formula, space group, case, method, result, observed
PdNi3Ge2Si2, Pm, -, PET-OMat-S (machine-learned potential), heat of formation -0.4 eV per atom, -
InAlSb2, P3m1, -, GGA-PBEsol, lowest q = 0 optical phonon frequency ν_opt (minus sign if imaginary) 36.04 cm^-1, -
TlKTeCl6, P42/mmc, at 3 gigapascals, GLLB-SC, calculated lowest direct band-gap energy E_dir 3.419 eV, -
hexagonal-diamond Ge, -, -, GGA-PBEsol, cell volume per atom 23 Å3/atom, "Ge (Fd-3m): volume 22.64 Å³/atom (298 K, diffraction)"